First-principles data

When chromous fluoride (P2_1/c) is calculated with B3LYP, the spin moment of Cr is 3.13 μB. In the lab, it shows an ordered moment of 3.96 μB (for Cr, 4.2 K). When AgAuTe4 (P2/c) is calculated with vdW-DF-cx, the theoretical band gap is 0.00 eV. Experimentally, AgAuTe4 (P2/c) has a band gap of 0 eV (metallic, no gap). We ran vdW-DF2 on monoclinic germanium monophosphide (C2/m) and found that its lattice constant a is 16.447 Å, its lattice constant b is 3.782 Å, its lattice constant c is 9.788 Å and its cell angle β is 104.03 degrees. In the lab, it shows a = 15.14, b = 3.638, c = 9.19 Å (on the paper's own axes). When CsCl-type ammonium chloride (P-43m) is calculated with vdW-DF2, the theoretical band gap is 4.61 eV. We ran HSEsol on SmCrO3 (Pnma) and found that its volume is 10.9 Å³/atom. Experimentally, SmCrO3 (Pm-3m) has a volume of 11.50 Å³/atom (diffraction). When monazite-type strontium chromate(VI) (at the r2SCAN geometry) is calculated with r²SCAN with spin-orbit coupling, the theoretical band gap is 3.12 eV. As measured, it has a band gap of 2.44 eV (powder, UV-visible diffuse reflectance). When skutterudite CeRu4Sb12 is calculated with PBE+D3, the elastic constant C33 is 217 GPa, the elastic constant C44 is 47.8 GPa and the elastic constant C66 is 47.8 GPa. When rock-salt NaF (Fm-3m) (on the r2SCAN structure) is calculated with RPA, the formation energy is -2.96 eV/atom. Experimentally, NaF (Fm-3m) has a formation enthalpy of -576.5 kJ/mol (rocksalt, 298 K). When CoTa2O6 (P42/mnm) is calculated with PBE+D3 (remark: D3 may have made this false), the theoretical band gap is 0.61 eV. When it is measured, the band gap is 3.22 eV (trirutile, powder, UV-Vis diffuse reflectance). When lanthanum(III) phosphate (P2_1/c) is calculated with hybrid DFT (HSE06), the volume is 12.9 Å³/atom. Experimentally, it has a volume of 12.74 Å³/atom (diffraction). When YGa (Cmcm) is calculated with r²SCANh, the net magnetic moment is 0.12 μB/atom. We ran PBE+D3 on dinickel boride (I4/mcm) and found that its formation energy is -0.33 eV/atom. In experiments on Ni2B (I4/mcm), the formation enthalpy is -63.8 kJ/mol (tetragonal, 298 K). When cubic lanthanum dihydride is calculated with PET-MAD (a learned potential that was trained on r²SCAN), at its own relaxed structure and not DFT's, the formation energy is -0.74 eV/atom. In experiments on it, the formation enthalpy is -48.3 kcal/mol (298 K). We ran r²SCAN+D3 on BaEu2ZnO5 (Pnma) and found that its net magnetic moment is 1.33 μB/atom. When Rh2TiSn (I4/mmm) is calculated with RPBE, the lattice constant a is 4.179 Å and the lattice constant c is 7.415 Å. When zinc-blende CdS (F-43m) is calculated with r²SCAN+D4, the volume is 25.1 Å³/atom. Measurements on CdS (F-43m) find a volume of 24.81 Å³/atom (diffraction).